Simulation summary

HSE06 predicts that Zr$_2$HfSiO$_8$ (space group I$\bar{4}$m2) (using the Zr$_2$TiSiO$_8$ cell parameters) has a calculated smallest direct gap of 6.331 eV.
HSE06@PBE predicts that SnHfO$_4$ (space group I4$_1$md) has a calculated smallest direct gap of 3.762 eV.
HSE06 predicts that cubic Cs2LiSbI6 (space group Fm-3m) has a calculated smallest direct gap of 2.737 eV.
HSE06@PBE gives KBiZr$_2$O$_6$ (space group Pmm2) a calculated smallest direct gap of 4.800 eV.
In experiments on unstrained WSe2 (P63/mmc), the smallest direct gap is 1.62 eV (spectroscopic ellipsometry). PBE0@PBE gives 2H-WSe$_2$ (-2.4% equibiaxial strain in (0001)) a calculated smallest direct gap of 2.921 eV.
PBEsol gives CsMgF3 (space group Pm-3m) (+3% uniaxial strain along [111], other dimensions held) a calculated smallest direct gap of 6.615 eV.
HSE06 gives ordered Ge$_{0.5}$Si$_{0.5}$C (space group P3m1) a calculated smallest direct gap of 4.888 eV.
In the lab, unstrained CaTiO3 (orthorhombic perovskite, Pnma) shows a smallest direct gap of 3.5 eV (Gamma-Gamma, approximate). r²SCAN0 predicts that orthorhombic CaTiO3 (space group Pnma) (+0.5% uniaxial strain along [001]) has a calculated smallest direct gap of 4.942 eV.
PBEsol predicts that CsGeI$_2$Br (space group Pmmm) (under uniaxial strain of +2% in the [100] direction) has a calculated smallest direct gap of 1.702 eV.
LDA (VWN) gives AuInCl4 (space group C2/m) (at 0.5 GPa) a calculated smallest direct gap of 0.799 eV.
HSE06 predicts that K$_2$PtSi$_2$ (space group P$\bar{3}$m1) (remark: doubtful: the step to a band edge, which was taken from another method's bands, may not hold here) has a calculated smallest direct gap of 0.281 eV.
PBE gives ordered AlAs$_{0.5}$Sb$_{0.5}$ (space group F$\bar{4}$3m) (-1.5% equibiaxial strain in (001)) a calculated smallest direct gap of 0.483 eV.
Measurements on GaAlO3 (alloy, R-3c) find a band gap of 6.45 eV (film, XPS energy-loss onset). HSE06 predicts that GaAlO$_3$ (space group R3c) has a calculated smallest direct gap of 5.523 eV.
Measurements on GaSe (R3m) find a band gap of 2.1 eV (Photoluminescence). GW (G0W0@PBEsol) gives gamma-GaSe (space group R3m) a calculated smallest direct gap of 1.906 eV.
RPBE predicts that Mg3ZnS4 (space group Pm-3m) (-0.75% biaxial strain in the (001) plane) has a calculated smallest direct gap of 0.396 eV.
PBE0@PBE predicts that Mg$_4$SnSiO$_8$ (space group F$\bar{4}$3m) (+3% equibiaxial strain in (001)) has a calculated smallest direct gap of 5.233 eV.
In the lab, Ti0.5Zr0.5O2 (alloy, Pbcn) shows a band gap of 3.65 eV (diffuse reflectance at room temperature). AM05 predicts that ordered Ti$_{0.5}$Zr$_{0.5}$O$_2$ (space group P$\bar{4}$m2) has a calculated smallest direct gap of 2.381 eV.
Measurements on Mg0.25Zn0.75O (alloy, P63mc) find a band gap of 3.83 eV (film, optical absorption). HSE06@PBE gives ordered Mg$_{0.25}$Zn$_{0.75}$O (space group P3m1) (+0.5% equibiaxial strain in (0001)) a calculated smallest direct gap of 2.873 eV.
TPSS gives Li$_2$ZrTeO$_6$ (space group R3) a calculated smallest direct gap of 3.706 eV.
HSE06@PBE gives BaPbHf$_2$O$_6$ (space group P4/mmm) (-3% equibiaxial strain in (001)) a calculated smallest direct gap of 4.724 eV.
PBEsol+D3 predicts that Cu2GaAlO4 (space group P-3m1) (+3% biaxial strain in the (0001) plane) has a calculated smallest direct gap of 1.952 eV.
LDA predicts that AlB$_7$N$_8$ (space group Imm2) has a calculated smallest direct gap of 2.654 eV.
Measurements on GaAl2N3 (alloy, P63mc) find a band gap of 4.87 eV (film, optical transmittance and reflectance). PBE0@PBE gives GaAl2N3 (space group P3m1) (+0.5% biaxial strain in the (0001) plane) a calculated smallest direct gap of 4.943 eV.
HSE06@PBE predicts that Ga4P3As (space group Amm2) (+2.25% uniaxial strain along [100]) has a calculated smallest direct gap of 1.903 eV.